DFT results

PBE+D3(BJ) run on CuAu-I ordered InGaAs2 (remark: without LO-TO splitting) finished: top zone-centre optical mode = 243 1/cm
SevenNet-0 (machine-learned potential) run on PtNiAl3 (space group P3m1, No. 156) (remark: without LO-TO splitting) finished: top zone-centre optical mode = 314 1/cm
DFT (PBEsol) run on YTaO4 (space group P-4m2, No. 115) (remark: without LO-TO splitting) finished: top zone-centre optical mode = 664 1/cm; vs expt.: YTaO4 (C2/c): highest zone-centre phonon 825 cm⁻¹ (powder, Raman at room temperature)
MACE-MPA-0 (machine-learned potential) run on MoS2, two-dimensional crystal (remark: without LO-TO splitting) finished: top zone-centre optical mode = 449 1/cm
DFT (PBE) run on cubic perovskite CsMgF3 (remark: without LO-TO splitting) finished: top zone-centre optical mode = 288 1/cm
EAM (force field) run on B2 CoAl (space group Pm-3m, No. 221), -1% biaxial strain in the (001) plane (remark: without LO-TO splitting) finished: top zone-centre optical mode = 290 1/cm
MACE-MPA-0 (machine-learned potential) run on ZnHg2STe2 (space group P3m1) (remark: without LO-TO splitting) finished: top zone-centre optical mode = 246 1/cm
DFT (LDA) run on MoN (space group P63/mmc, No. 194), +1% biaxial strain in the (0001) plane (remark: without LO-TO splitting) finished: top zone-centre optical mode = 619 1/cm
PBE+D3(BJ) run on Mo2S3Se (space group P3m1, No. 156), -0.5% uniaxial strain along [11-20] (remark: without LO-TO splitting) finished: top zone-centre optical mode = 462 1/cm
PET-OMat-S (machine-learned potential) run on CoFe2Ni (space group P4mm) (remark: without LO-TO splitting) finished: top zone-centre optical mode = 295 1/cm
MACE-MPA-0+D3(BJ) (machine-learned potential) run on HfSSe (space group P2/m, No. 10), +1.5% biaxial strain in the (100) plane (remark: without LO-TO splitting) finished: top zone-centre optical mode = 300 1/cm
MACE-MPA-0 (machine-learned potential) run on Co3IrSi4 (space group R3) (remark: without LO-TO splitting) finished: top zone-centre optical mode = 414 1/cm
DFT (r2SCAN) run on MgGeN2 (space group P3m1) (remark: without LO-TO splitting) finished: top zone-centre optical mode = 837 1/cm
AM05 run on Ir3Al (space group Pm-3m, No. 221) (remark: without LO-TO splitting) finished: top zone-centre optical mode = 275 1/cm
SevenNet-0 (machine-learned potential) run on HgSbTe2 (space group P-6m2, No. 187) (remark: without LO-TO splitting) finished: top zone-centre optical mode = 86 1/cm
SevenNet-0 (machine-learned potential) run on Ta3Al3C5 (space group P63/mmc, No. 194) (remark: without LO-TO splitting) finished: top zone-centre optical mode = 767 1/cm
MEAM (force field) run on omega-Ti (remark: without LO-TO splitting) finished: top zone-centre optical mode = 201 1/cm
PET-MAD-S 1.6 (machine-learned potential) run on Nb2CuAl (space group Pmmm, No. 47), +2% biaxial strain in the (001) plane, other dimensions held (remark: without LO-TO splitting) finished: top zone-centre optical mode = 323 1/cm
PET-OMat-S (machine-learned potential) run on AsGa2AlN4 (space group P-42m, No. 111) (remark: without LO-TO splitting) finished: top zone-centre optical mode = 619 1/cm
DFT (LDA) run on Cs2SnI6 (space group Fm-3m) (remark: without LO-TO splitting) finished: top zone-centre optical mode = 165 1/cm
MACE-MPA-0 (machine-learned potential) run on ZrMoN2 (space group P-6m2, No. 187) (remark: without LO-TO splitting) finished: top zone-centre optical mode = 471 1/cm
DFT (PBEsol) run on Co3Fe (space group Pm-3m, No. 221), on the lattice of Pt3Fe (remark: without LO-TO splitting) finished: top zone-centre optical mode = 139 1/cm
DFT (r2SCAN) run on RhAl2 (space group Fm-3m, No. 225) (remark: without LO-TO splitting) finished: top zone-centre optical mode = 308 1/cm
DFT (PBEsol) run on Ge (remark: without LO-TO splitting) finished: top zone-centre optical mode = 288 1/cm; vs expt.: highest zone-centre phonon 300.6 cm⁻¹ (diamond, Raman)